DFT results

We ran HSE06 on Ba2ScAlO5 (No. 194) and found that its volume is 15.8 Å³/atom. We ran r²SCAN on TlSbO2(0 1 0) surface (No. 15) and found that its surface energy is 0.06 J/m2. We ran r²SCAN on Cu16Ta3Nb12WO48 (Cm) (remark: the magnetic order is undecided) and found that its largest atomic moment is 0.28 μB and its magnetisation is 0.01 T. We ran r²SCAN on the (10-14) surface of Sc3HfN (P-3m1) and found that its surface energy is 1.42 J/m2. When LiSr2Nb5O10 (No. 4) is calculated with r²SCAN, the volume is 12.8 Å³/atom. We ran r²SCAN on the (0001) surface of Hf8Ti20Nb4CuC20S16 (P3m1) (slab: large) and found that its adsorption energy of O by r2SCAN is 2.09 eV. When TaWMoRe (No. 216) is calculated with r²SCAN, the density is 16.86 g/cm³, the energy above competing phases is 142 meV/atom, the cohesive energy is 7.39 eV/atom and the states at Fermi level is 0.63 per eV per atom. We ran r²SCAN on hcp Cu (P63/mmc) (no spin) and found that its volume is 11.4 Å³/atom. Experiment gives Cu (Fm-3m) a volume of 11.49 Å³/atom (180 K, diffraction).